First-principles data

Compound	Symmetry	System	Method	Atomic volume [Å^3/atom]	experiment
cubic CaYIr4	F-43m, #216	+2% (001) biaxial strain	OFR2	17.9	-
MgZn2O3	P3m1	at 10 GPa	SCAN+rVV10	11.0	-
monoclinic WSSe	Cm, #8	-	rVV10	20.0	-
orthorhombic Ti3Ru	Immm, #71	-	vdW-DF2	16.6	-
tetragonal Zr2PdBi3	P-4m2, #115	-	DFT (PBEsol)	23.5	-
monoclinic Fe2Pt2Ga	C2/m, #12	-	MACE-MPA-0 (machine-learned potential)	14.1	-
orthorhombic In3B2P3As2	Imm2, #44	-	PBEsol+D3(BJ)	19.9	-
monoclinic CrCuTe4	P2/m, #10	-1.5% (100) biaxial strain	MACE-MPA-0 (machine-learned potential)	26.3	-
cubic Cu3N	Pm-3m, #221	+0.8% (110) biaxial strain	r2SCAN meta-GGA	13.7	unstrained Cu3N (Pm-3m): volume 13.87 Å³/atom (diffraction)
trigonal In2NP	P3m1, #156	-0.75% (0001) biaxial strain	DFT-LDA	19.5	-
tetragonal Sr2Pd	I4/mmm, #139	-	MACE-MPA-0 (machine-learned potential)	35.4	-
MgSnTe2	R-3m	at 1 GPa	HSE12s	28.6	-
tetragonal BaRhCoP2	I-4m2, #119	-	PET-OMat-S (machine-learned potential)	19.2	-
tetragonal GaAl2N2As	I-4m2, #119	-	r2SCAN meta-GGA	14.1	-
triclinic Cu2C4N2H4IBr	P1, #1	-	HSE06+D3	14.8	-
monoclinic Ag4SiGeTe6	Cm, #8	-	MACE-MPA-0 (machine-learned potential)	32.2	-
rhombohedral ordered Sn0.25Ge0.125Si0.625	R3m, #160	-	rev-vdW-DF2	24.5	-
Ta4Ti2C3	P31m	-	HSE06 hybrid DFT	13.5	-
orthorhombic Ti3MoSi2Ge2	Pmm2, #25	-	r2SCAN meta-GGA	15.4	-
rhombohedral SrCaBi2O6	R3, #146	-0.75% (10-10) biaxial strain	rev-vdW-DF2	15.7	-
monoclinic WAs2	C2/m, #12	[010] axis strained uniaxially by +2%	HSE06 hybrid DFT	16.9	-
orthorhombic NbMo2	Cmcm, #63	-	TM	16.3	-
orthorhombic CdMg3S3Se	Pmm2, #25	-	WC	24.3	-
SrYAuSe3	Cmcm	-	r2SCAN meta-GGA	25.5	-